Calculated properties

We ran GGA-PBEsol on half-Heusler PtMgSb and found that its mean atomic volume is 20.6 Å³/atom.
Experiment gives Sn (I41/amd) a volume of 27.06 Å³/atom (298 K, diffraction). We ran r²SCAN on β-elemental tin (space group I4<sub>1</sub>/amd) and found that its mean atomic volume is 27.6 Å³/atom.